Compound  Space group  Functional  Remark  Energy of formation [eV per atom]  experiment
RhFrF6  No. 148  DFT-HSE06  -  -1.93  -
Pd2Co8Ni  C2/m  PET-OMat-S (machine-learned potential)  -  0.04  -
Bi2LaSb2  No. 63  optPBE-vdW  doubtful: it includes the strain energy of another functional's geometry  -0.43  -
Ta5W3  R32  PET-OMAD-S (machine-learned potential)  -  0.04  -
Ga2Y2Se  No. 166  DFT-r2SCAN  -  -1.35  -
Ni3FeMn4Ge4  No. 44  DFT-r2SCAN  doubtful  -0.24  -
Pb6SSe3Te2  C2/m  PET-OMat-S (machine-learned potential)  -  -0.50  -
Ni4Co2PtMnB8  No. 8  LAK  doubtful: it includes the strain energy of another functional's geometry  -0.09  -
YAgSe2  P2/m  PET-OMat-S (machine-learned potential)  -  -1.23  -
Sn4Co  No. 68  r2SCAN-L  doubtful: it includes the strain energy of another functional's geometry  0.06  -
calcium molybdate (CaMoO4)  No. 141  MS1  doubtful: it includes the strain energy of another functional's geometry  -2.61  CaMoO4 (I41/a): formation enthalpy = -1545 kJ/mol (298.15 K, solution calorimetry and solubility)
Ta2Pd  P4/nmm  DFT-HSE06  doubtful: it includes the strain energy of another functional's geometry  -0.35  -
copper germanium selenide (Cu2GeSe3)  No. 36  SevenNet-0 (machine-learned potential)  -  -0.25  Cu2GeSe3 (Cc): formation enthalpy = -170 kJ/mol (at 298 K, by electromotive force measurements)
Sc4ZnMgSe8  No. 216  rev-vdW-DF2  -  -1.54  -
CuSr  No. 166  DFT (LDA)  doubtful: it includes the strain energy of another functional's geometry  -0.05  -
Cu3BiS4  Pmn21  PET-OMAD-S (machine-learned potential)  -  -0.25  -
Pt4IrSc5  No. 123  BEEF-vdW  doubtful: it includes the strain energy of another functional's geometry  -1.16  -
InRh2Mg  No. 225  PET-OMAD-S (machine-learned potential)  -  -0.52  -
Ru2CsAs2  No. 139  r2SCAN+D3(BJ)-ATM  -  -0.49  -
kyanite (Al2SiO5)  No. 2  DFT-HSE06  -  -3.06  formation enthalpy = -3.3595 eV/atom (kyanite, 298 K)
WNbS2Te2  No. 8  r2SCAN+D3(BJ)  -  -0.71  -
Co2Mo  No. 194  DFT-r2SCAN  -  0.20  -
HfIn2Se3  No. 11  r2SCAN+rVV10  doubtful: it includes the strain energy of another functional's geometry  -0.92  -
TiZr3Hf3N7  No. 107  DFT-HSE06  -  -1.78  -